Calculated properties

Crystal & Symmetry & Case & experiment & Method & Remark & Result \\
\hline
Ta$_{2}$O$_{2}$N & P6$_{3}$/m, no. 176 & - & - & DFT (r2SCAN) & - & ρ$_{calc}$ 11.63 g/cc; energy above the convex hull of competing phases 46 meV/atom; atomisation energy per atom 7.52 eV/atom; N(E$_{F}$) 0.01 per eV per atom \\
holmium oxychloride & Pmmn, no. 59 & - & HoOCl (P4/nmm): formation enthalpy -995.4 kJ/mol, or -3.439 eV/atom (powder, 298 K, oxide melt drop solution calorimetry) & r²SCAN+rVV10 & - & formation energy from the elements -3.47 eV/atom \\
La$_{2}$Fe$_{3}$Sn$_{5}$ & Pmmm, no. 47 & - & - & DFT (r2SCAN) & the magnetic order is undecided & magnetization M 0.76 μ_B/atom \\
germanium(IV) sulfide & P$\bar{3}$m1, no. 164 & - & GeS2 (orthorhombic, Fdd2): density 2.94 g/cm³ (single crystal); GeS2 (phase not stated): cohesive energy 3.63 eV per atom (heats of formation) & DFT (r2SCAN) & - & ρ$_{calc}$ 3.61 g/cc; energy above the convex hull of competing phases 145 meV/atom; atomisation energy per atom 3.52 eV/atom \\
Fe$_{5}$GeSi$_{4}$ & P$\bar{3}$m1, no. 164 & - & - & PBEsol+DMFT at 600 K with a fixed double counting, paramagnetic & - & DMFT gap in the paramagnetic phase 0.0 eV; ratio of the DMFT effective mass to the band mass 1.78; Sommerfeld coefficient γ per formula unit from DMFT 15.7 mJ/(mol K²); maximum instantaneous local moment along a single axis (DMFT) 1.75 μB; largest screened local moment along one axis from paramagnetic DMFT 0.61 μB \\
ordered Na$_{0.5}$Li$_{1.5}$MoTcO$_{6}$ & Pn$\bar{3}$, no. 201 & - & - & DFT (r2SCAN) & - & largest site-resolved magnetic moment 1.39 μB; net magnetization 0.00 T; energy of the lowest non-ferromagnetic order relative to the ferromagnetic state -173 meV per magnetic atom \\
ScAlSiO$_{5}$ & Pnma, no. 62 & - & - & DFT (r2SCAN) & - & calculated bandgap energy 4.93 eV \\
SrSb$_{2}$Te$_{4}$ & P2$_{1}$/m, no. 11 & - & - & DFT (r2SCAN) & - & volume 37.7 Å3/atom \\
CaZrN2 & R-3m & - & - & r²SCAN+rVV10 & - & formation energy from the elements -1.84 eV/atom \\
barium cuprate & Cmcm, no. 63 & - & - & hybrid DFT (HSE06) & - & largest site-resolved magnetic moment 0.68 μB; net magnetization 0.16 T \\
Na$_{2}$ZnGe & P6$_{3}$/mmc, no. 194 & - & - & DFT (r2SCAN) & - & bulk modulus B 31 GPa \\
CaFe$_{4}$As$_{12}$ & Im$\bar{3}$, no. 204 & - & - & DFT (r2SCAN) & - & volume 16.9 Å3/atom \\
Zr4V3CrAs4 & Pm & - & - & DFT (r2SCAN) & - & absolute spin polarisation at the Fermi level 29 % \\
cobalt(II) telluride & P4/nmm, no. 129 & - & - & r²SCAN with spin-orbit coupling in second variation & - & r2SCAN m$_{orb}$ at the site with the largest local moment 0.100 μB \\
TiW$_{2}$Ni & P4$_{2}$/mmc, no. 131 & - & - & DFT (r2SCAN) & - & formation energy from the elements 0.03 eV/atom \\
Y$_{3}$Si$_{5}$ & P2$_{1}$/c, no. 14 & treated as non-magnetic & - & DFT (r2SCAN) & - & ρ$_{calc}$ 4.18 g/cc; atomisation energy per atom 5.17 eV/atom; N(E$_{F}$) 0.302 per eV per atom \\
ordered Bi$_{2}$Te$_{0.5}$S$_{2.5}$ & Pnma, no. 62 & - & - & r²SCAN+rVV10 & - & ρ$_{calc}$ 6.85 g/cc; energy above the convex hull of competing phases 42 meV/atom; atomisation energy per atom 3.19 eV/atom \\
KCuTe & P63/mmc & (10-10) surface & - & DFT (r2SCAN) & - & surface energy per unit area 0.39 J m-2 \\
SrPtAs$_{2}$O$_{5}$ & Pmmn, no. 59 & - & - & DFT (r2SCAN) & - & calculated bandgap energy 1.81 eV \\
Ni$_{2}$Cr$_{2}$Se$_{5}$ & P3, no. 143 & - & - & r²SCAN+rVV10 & - & volume 18.2 Å3/atom \\
(201)-oriented AuZn surface & P2$_{1}$3, no. 198 & - & - & DFT (r2SCAN) & - & work function 4.72 eV \\
Sn(NO$_{3}$)$_{2}$ & P2$_{1}$3, no. 198 & - & - & r²SCAN+rVV10 & - & ρ$_{calc}$ 3.45 g/cc; energy above the convex hull of competing phases 234 meV/atom; atomisation energy per atom 3.92 eV/atom \\
(10$\bar{1}$2)-oriented Ti$_{2}$SiC MAX phase surface & - & - & - & DFT (r2SCAN) & - & surface energy per unit area 2.41 J m-2 \\
Sr$_{3}$Al$_{2}$P$_{4}$ & C2/c, no. 15 & - & - & diffusion Monte Carlo on cohesion (with LDA's fixed nodes) & - & cohesive energy E$_{coh}$ from diffusion quantum Monte Carlo 3.99 eV/atom \\